DFT results

Task: estimate the PET-OMAD-S (machine-learned potential) result for Li$_7$Sn$_2$ (Cmmm, #65) (+1.5% axial strain in the [010] direction).
Answer: cell volume per atom 17.4 Å³ per atom
Experimentally, unstrained Li7Sn2 (Cmmm) has a volume of 17.84 Å³/atom (diffraction).

Q: What does DFT (PBE) give for MnIrSi (Pnma, #62)?
A: The net spin moment is 1.18 μB per atom.

Q: What does PET-OMat-S (machine-learned potential) give for Zn3Se2Te (P-3m1)?
A: The cell volume per atom is 21.0 Å³ per atom.

Task: estimate the MACE-MPA-0 (machine-learned potential) result for LuAl$_5$ (P6/mmm, #191).
Answer: enthalpy of formation -0.11 eV atom⁻¹

Q: What does DFT (LDA) give for Al4BiAs2Sb (R3m) (remark: doubtful: so small a gap may close between the k-points)?
A: The computed energy gap is 0.09 eV.

Task: estimate the DFT (PBE) result for AuBe (R$\bar{3}$m, #166).
Answer: DOS within ~0.2 eV of E$_F$ 0.304 states/eV per atom and energy per atom referenced to the P213 structure 262.8 meV per atom

Task: estimate the DFT (PBEsol) result for C (Fd-3m).
Answer: cell volume per atom 5.6 Å³ per atom
Experimentally, it has a volume of 5.67 Å³/atom (323 K, diffraction).

Task: estimate the rSCAN result for ScHF (F$\bar{4}$3m, #216).
Answer: DOS within ~0.2 eV of E$_F$ 0.576 states/eV per atom and average band velocity magnitude at E$_F$ 3.004 10⁵ m/s

Q: What does DFT (PBE) give for SiSn (P63mc) (remark: without LO-TO splitting)?
A: The top zone-centre optical mode is 336 cm^-1.

Task: estimate the rev-vdW-DF2 result for MgCu$_2$O$_3$ (P4mm, #99) (P = 3 GPa).
Answer: cell volume per atom 11.2 Å³ per atom
In the lab, MgCu2O3 (Pmmn) at ambient pressure shows a volume of 9.94 Å³/atom (diffraction).

Q: What does DFT (PBEsol) give for Hf5SiN8 (R-3m) (at 10 GPa)?
A: The a-axis lattice constant is 6.239 Å, the c-axis length is 14.60 Å, the crystal density is 10.45 g/cm³ and the average distance from each atom to its closest neighbor is 1.999 Å.

Task: estimate the DFT (PBEsol) result for Ga<sub>2</sub>Ni<sub>2</sub>TaSc (Pmc2<sub>1</sub>) (with the lattice vectors of ScTaPt<sub>2</sub>Ga<sub>2</sub>).
Answer: DOS within ~0.4 eV of E$_F$ 0.787 states/eV per atom

Task: estimate the DFT (r2SCAN) result for NbSn2 (Fddd) (-2.4% uniaxial strain along [001]).
Answer: DOS within ~0.4 eV of E$_F$ 0.474 states/eV per atom

Task: estimate the DFT (PBEsol) result for polar orthorhombic zirconia ((001) biaxial strain, ε = -1%).
Answer: cell volume per atom 11.1 Å³ per atom
Measurements on unstrained ZrO2 (Pca21) find a volume of 11.28 Å³/atom (diffraction).

Q: What does MACE-MPA-0 (machine-learned potential) give for AgLiTa$_2$S$_6$ (Cmmm, #65)?
A: The bulk modulus is 79 GPa.

Q: What does DFT (r2SCAN) give for NaCl-type rubidium bromide?
A: The hole conductivity effective mass (directional harmonic mean) is 1.413 m₀.